Crystal & Symmetry & System & experimental value & Functional & Result \\
\hline
InAl2P2As & Imm2 & - & - & HSE06 & formation energy -0.56 eV/atom \\
Cd₄BeS₅ & I4̄m2 & - & - & PET-MAD-S 1.6+D3(BJ) (machine-learned potential) & formation energy -0.89 eV/atom \\
Cd₄Zn₆TeS₃Se₆ & Pm & - & - & MACE-MPA-0 (machine-learned potential) & formation energy -0.66 eV/atom \\
D022 Pd₃In & - & -3% uniaxial strain parallel to [100] & unstrained Pd3In (I4/mmm): a = 4.1, c = 7.476 Å & r2SCAN & lattice constant c 7.701 Å; density 11.28 g/cm³; mean distance to the nearest neighbour 2.773 Å; shortest distance from Pd to its first shell of neighbours 2.770 Å; longest distance from Pd to its first shell of neighbours 2.882 Å; mean transverse strain 1.271 % \\
ordered Sn₀.₁Ge₀.₃Si₀.₆ & R3m & - & - & HISS & calculated smallest direct gap 1.112 eV \\
V₂CSb & P6₃/mmc & +4.5% equibiaxial strain in (0001), other strain components zero & - & HISS+SOC & density of states within about 0.2 eV of the Fermi level 0.424 states/eV per atom \\
ZrNbPd₂Si₄ & Pm & - & - & PET-OMAD-S (machine-learned potential) & lowest optical phonon at the zone centre (negative if imaginary) 75.57 cm⁻¹ \\
BaSr₃Zr₄O₁₂ & P4̄2m & +0.5% biaxial strain parallel to (001) & - & rigid-ion Morse (force field) & volume 14.4 Å³/atom \\